Calculated properties

| crystal | space group | system | method | remark | result | observed |
|---|---|---|---|---|---|---|
| lanthanum indium sulfide LaInS₂ | No. 166 | +3% biaxial strain in the (0001) plane, other dimensions held | GW (G₀W₀@PBEsol) | - | calculated lowest direct band-gap energy E_dir 2.599 eV | - |
| CaGeH6 | R-3 | - | GGA-PBEsol | doubtful: the gap is so narrow that the bands may be crossed or inverted | calculated lowest direct band-gap energy E_dir 1.636 eV | - |
| Ag₂HgGeS₂Se₂ | No. 42 | - | HSE | - | calculated lowest direct band-gap energy E_dir 0.820 eV | - |
| tin germanide SnGe₁₁ | No. 21 | -1.5% biaxial strain in the (010) plane | r²SCAN | doubtful: the gap is so narrow that the bands may be crossed or inverted | calculated lowest direct band-gap energy E_dir 0.079 eV | - |
| In2TeSe | P3m1 | - | HSE06+D3 | - | calculated lowest direct band-gap energy E_dir 0.851 eV | - |
| HgMg₇S₆Se₂ | No. 156 | - | HSE | - | calculated lowest direct band-gap energy E_dir 2.387 eV | - |
| C₄H₅BrN₂O | No. 2 | - | HSE06+D3(BJ) | - | calculated lowest direct band-gap energy E_dir 5.126 eV | - |
| urea (CH4N2O) | P-421m | - | HSE06+D3 | - | calculated lowest direct band-gap energy E_dir 6.695 eV; hole effective mass (harmonic mean over directions) 4.724 m_0 | optical gap 6.18 eV (optical data) |
| sodium oxide | No. 227 | - | DD-r²SCANH | - | calculated lowest direct band-gap energy E_dir 4.878 eV | - |
| KZnCdBO3Cl2 | R3 | at 0.5 GPa | HSE | - | calculated lowest direct band-gap energy E_dir 5.317 eV | - |
| C16H4F6P2Se2 | P-1 | - | HSE12 | - | calculated lowest direct band-gap energy E_dir 2.483 eV; hole effective mass (harmonic mean over directions) 2.327 m_0 | - |
| rhombohedral lanthanum gallate | No. 167 | at 3 GPa | SCAN0 | - | calculated lowest direct band-gap energy E_dir 7.015 eV | LaGaO3 (Pnma) at ambient pressure: band gap 4.4 eV |
| CsUO₃Br | No. 11 | - | r²SCAN | - | calculated lowest direct band-gap energy E_dir 2.109 eV | - |
| nitronium nitrate (N2O5) | P63/mmc | at 0.5 GPa | evGW@r²SCAN | - | calculated lowest direct band-gap energy E_dir 7.408 eV | - |
| AgPbOBr | P4/nmm | - | r²SCAN | - | calculated lowest direct band-gap energy E_dir 0.662 eV | - |
| lead gallium tantalum oxide Pb₄GaTaO₈ | No. 65 | at 6 GPa | HSE | - | calculated lowest direct band-gap energy E_dir 2.601 eV; hole effective mass (harmonic mean over directions) 0.521 m_0 | - |
| C2H6Mg | P21/c | - | optB86b-vdW | - | calculated lowest direct band-gap energy E_dir 2.578 eV | - |
| SrNiSO₆ | No. 149 | - | evGW0@r²SCAN | - | calculated lowest direct band-gap energy E_dir 3.236 eV | - |
| MgZn₅Se₂Te₄ | No. 156 | +1.2% biaxial strain in the (0001) plane | HSE | - | calculated lowest direct band-gap energy E_dir 1.695 eV; hole effective mass (harmonic mean over directions) 0.353 m_0; elastic strain energy 2.146 meV/atom; average in-plane stress (tensile positive) 1.131 GPa | - |
| Ca3Ga3Sn2VO14 | P321 | - | HSE | - | calculated lowest direct band-gap energy E_dir 3.210 eV; median photon energy of the optical transitions 8.944 eV | - |
| cesium thallium gallium oxide Cs₃Tl₂GaO₆ | No. 12 | - | revPBE0 | - | calculated lowest direct band-gap energy E_dir 3.343 eV | - |
| Hf3Ti2S5Se5 | Cm | - | BEEF-vdW | doubtful: the gap is so narrow that the bands may be crossed or inverted | calculated lowest direct band-gap energy E_dir 0.131 eV | - |
| Cd₃Zn₄SSe₆ | No. 8 | - | HSE | - | calculated lowest direct band-gap energy E_dir 1.911 eV | - |
| Na2La2NCl5 | I4/mmm | - | GW (G₀W₀@HSE06) | - | calculated lowest direct band-gap energy E_dir 0.564 eV | - |
| CaTeF6 | C2/m | - | HSE | - | calculated lowest direct band-gap energy E_dir 5.739 eV | - |
| In₂Al₃As₃Sb₂ | No. 44 | +1.5% biaxial strain in the (001) plane | r²SCAN | - | calculated lowest direct band-gap energy E_dir 0.755 eV | - |
| rocksalt yttrium nitride | - | -1.5% biaxial strain in the (111) plane, other dimensions held | GW (G₀W₀@r²SCAN) | - | calculated lowest direct band-gap energy E_dir 1.128 eV | unstrained YN (Fm-3m): smallest direct gap 1.45 eV (powder, optical absorption edge) |
| Hg2Zn3Te5 | R3m | - | HSE | - | calculated lowest direct band-gap energy E_dir 0.971 eV | - |
| AlB₄As₃P₂ | No. 42 | - | HSE | - | calculated lowest direct band-gap energy E_dir 0.829 eV | - |
| Ca₄Mg₄Si₃Ge | No. 107 | +1.5% biaxial strain in the (001) plane | HSE | - | calculated lowest direct band-gap energy E_dir 0.478 eV; elastic strain energy 3.565 meV/atom; average in-plane stress (tensile positive) 1.448 GPa | - |
| Cd5Hg2STe6 | Cm | +2.4% biaxial strain in the (001) plane, other dimensions held | LDA | doubtful: the gap is so narrow that the bands may be crossed or inverted | calculated lowest direct band-gap energy E_dir 0.028 eV | - |
| C4H3Cl2NS | P21/c | at 1.5 GPa | HSE06+D3(BJ) | - | calculated lowest direct band-gap energy E_dir 4.064 eV; hole effective mass (harmonic mean over directions) 2.178 m_0 | - |